compound & method & theoretical bandgap [eV] & measured \\
\hline
zinc-blende indium antimonide & HSE06 & 0.35 & band gap 0.16 eV \\